| Formula | Symmetry | System | Theory | Result | experimental value |
|---|---|---|---|---|---|
| AgIr | P-6m2 | - | PET-OMat-S (machine-learned potential) | mean atomic volume 15.9 Å³ per atom | - |
| rock-salt LaSb | - | - | PBEsol | c44 18.00 GPa; isotropic Poisson ratio (VRH) 0.271; vL (polycrystal) 3.915 km s⁻¹; S-wave velocity of the polycrystalline material 2.195 km s⁻¹; Debye temperature from elastic constants 225.4 K | Debye temperature 211 K |
| alpha-Hf | - | at p = 1 GPa | r2SCAN | mean atomic volume 22.1 Å³ per atom | Hf (P63/mmc) at ambient pressure: volume 22.38 Å³/atom (diffraction) |
| hcp Ti | - | biaxial ε∥ = -1.5%, (0001) plane | r2SCAN | calculated band gap Eg 0.00 eV | unstrained Ti (P63/mmc): band gap 0 eV (a metal, no gap) |